Compound & Space group & System & Method & Remark & Result & measured \\
\hline
(001)-oriented Cd$_{5}$Sr$_{6}$ surface & Immm & - & RPBE & relaxed again to a volume 9% larger than its try's & energy of hydrogen adsorption with the revised Perdew–Burke–Ernzerhof (RPBE) functional -0.44 eV & - \\
IrBa$_{6}$O$_{2}$ & C2/c & - & r²SCAN+rVV10 & - & G-modulus 6 GPa; Young's modulus 15 GPa & - \\
In$_{3}$La$_{5}$ & I4/mcm & - & r²SCAN+rVV10 & - & maximum magnetic moment on an individual atom 0.21 Bohr magnetons; magnetic polarization J 0.05 T; absolute DOS spin polarization at E$_{F}$ 22 % & - \\
NaAg8Al4 & I4/mmm & - & r2SCAN meta-GGA & - & compression modulus 87 GPa & - \\
orthorhombic perovskite ZrSrO$_{3}$ & Pnma & - & an optimally tuned hybrid (PBE-based, with a spin-orbit correction) & - & calculated difference between the minimum direct gap and the fundamental gap with the optimally tuned hybrid functional 0.03 eV & - \\
(110)-oriented TlTaTi$_{2}$ surface & Cmcm & - & r2SCAN meta-GGA & - & surface formation energy 1.5 J/m2 & - \\
EuCe$_{2}$BaO$_{6}$ & Pmc2$_{1}$ & - & HSE06 (on a learned potential's structures, which DFT didn't relax again where its forces were small, with any size correction from that potential's own relaxations, and in HSE06's lattice) & here with no correction for the supercell's size & HSE06 migration barrier of interstitial Cu along the lowest-energy path 0.881 eV & - \\
Bi$_{4}$O$_{7}$ & P$\bar{1}$ & - & G₀W₀@r²SCAN & - & bandgap calculated with G0W0 2.38 eV & band gap = 1.89 eV (optical gap quoted from earlier work) \\
Ca3Cu12PdSn16O48 & Fmm2 & - & HSE06 hybrid DFT & the magnetic order is undecided & maximum magnetic moment on an individual atom 1.22 Bohr magnetons; magnetic polarization J 0.10 T; energy of the lowest non-ferromagnetic order relative to the ferromagnetic state -1 meV per magnetic atom & - \\
Al$_{3}$Th$_{2}$Si$_{4}$ & Cmce & - & r2SCAN meta-GGA & - & density 6.37 g/cm^3; formation energy ΔE$_{cp}$ relative to the most competing phases 52 meV/atom; atomization energy per atom 4.96 eV atom⁻¹; total DOS at the Fermi energy 0.47 per eV per atom & - \\
(11$\bar{1}$)-oriented V$_{2}$O$_{3}$ surface & C2/c & - & r²SCAN+U+rVV10 & - & surface formation energy 1.7 J/m2 & - \\
(10$\bar{1}$7)-oriented Ni$_{3}$Hf$_{2}$Si surface & R$\bar{3}$m & non-spin-polarized & r2SCAN meta-GGA & - & surface formation energy 2.3 J/m2 & - \\
Ba$_{3}$As$_{2}$O$_{8}$ & R$\bar{3}$m & - & a fit to the RPA's screening (on r²SCAN's bands) & - & inverse screening length μ 1.39 Å⁻¹ & - \\
Sr2PtTiO6 & I4/m & interstitial F & the study of a defect in DD-RSH-CAM (with r²SCAN's lattice and size correction) & - & defect acceptor level above the VBM (DD-RSH-CAM) 1.04 eV; deepest defect level from the nearest band edge (DD-RSH-CAM) 1.04 eV & - \\
ordered ZnTe$_{0.2}$Se$_{0.8}$ & I$\bar{4}$ & - & r2SCAN meta-GGA & - & density 5.37 g/cm^3; formation energy ΔE$_{cp}$ relative to the most competing phases 11 meV/atom; atomization energy per atom 2.76 eV atom⁻¹ & - \\
InRbTe$_{2}$ & I$\bar{4}$2d & - & HSE06 hybrid DFT & - & calculated lowest direct bandgap 1.85 eV; calculated E$_{g}$ (with SOC) 1.70 eV & - \\